{"formula": "rocksalt HfN", "xc": "PET-OMAD-S (machine-learned potential)", "mean atomic volume [Å3/atom]": 11.4, "measured": "volume 11.53 Å³/atom (diffraction)"}
{"formula": "berndtite (SnS2)", "sg": "P-3m1, No. 164", "case": "at 1 GPa", "xc": "r2SCAN+D3(BJ)", "mean atomic volume [Å3/atom]": 22.2}